DFT results

According to DFT (PBEsol), zinc-blende BP (F-43m) (-3% biaxial strain in the (111) plane) (remark: without LO-TO splitting) has a highest-frequency Γ mode without LO–TO splitting of 867 cm-1. In experiments on unstrained BP (zinc blende, F-43m), the highest zone-centre phonon is 794 cm⁻¹ (300 K, Raman scattering).